Crystal, Space group, Theory, Remark, Formation energy [eV atom⁻¹], experiment
Zr₂P, P-62m, AM05, doubtful: it includes the strain energy of another functional's geometry, -1.14, -
La₄Hf₃O₁₂, R-3, DFT-PBEsol, -, -3.64, -
MoTiSe₃Te, P2₁/m, rev-vdW-DF2, -, -0.80, -
YAgZnP₂, P3m1, PET-MAD-S 1.6 (machine-learned potential), -, -0.82, -
CuAu-I-type MnPd, -, DFT (LDA), doubtful: it includes the strain energy of another functional's geometry, 0.07, -
HfTa₂NbC₄, Cm, DFT (r2SCAN), -, -0.86, -
InGa3AlAs5, Imm2, DFT-PBE, -, -0.34, -
C₃Si₃N₈, Pm, PW91, doubtful: it includes the strain energy of another functional's geometry, -0.12, -
Na₂MgSn, P6₃/mmc, optB86b-vdW, -, -0.24, -
In₂GaAl₂N₅, R3m, DFT-PBEsol, doubtful, -0.59, -
WMoSeTe₃, P-3m1, RPBE, doubtful: it includes the strain energy of another functional's geometry, -0.13, -
CoPtCu₂, P4mm, DFT-PBEsol, -, 0.00, -
SiTeO₄, Cmmm, DFT-PBE, doubtful: it includes the strain energy of another functional's geometry, -1.43, -
Ag₃Cu₃Sn₂, Pm, DFT (r2SCAN), doubtful: it includes the strain energy of another functional's geometry, 0.08, -
AgCo₃, Pmmm, DFT (r2SCAN), doubtful: it includes the strain energy of another functional's geometry, 0.28, -
monazite-type PbCrO₄, -, PBE+U, -, -1.74, formation enthalpy -930.9 kJ/mol (298.15 K)
Ca₅Ni₁₇Ge₈, Amm2, DFT-PBE, -, -0.43, -
Hg2SnSe2Te, Imm2, DFT-PBE, doubtful: it includes the strain energy of another functional's geometry, -0.18, -
GeSi₂O₆, C2, DFT (r2SCAN), doubtful: it includes the strain energy of another functional's geometry, -2.60, -
paraelectric LiNbO3, R-3c, DFT-PBE, doubtful: it includes the strain energy of another functional's geometry, -2.52, "LiNbO3 (rhombohedral, R3c): formation enthalpy -1342 kJ/mol (powder, 298 K, oxide melt solution calorimetry with thermochemical cycle)"
Sr4As2O, I4/mmm, SevenNet-l3i5+D3(BJ) (machine-learned potential), -, -1.68, -
YScN₂, C2/m, DFT-PBE, doubtful: it includes the strain energy of another functional's geometry, -1.74, -
Mg₃HgF₈, C2/m, DFT-PBE, -, -2.97, -
Sm6Co2Ga, Immm, DFT-PBE, -, -0.22, -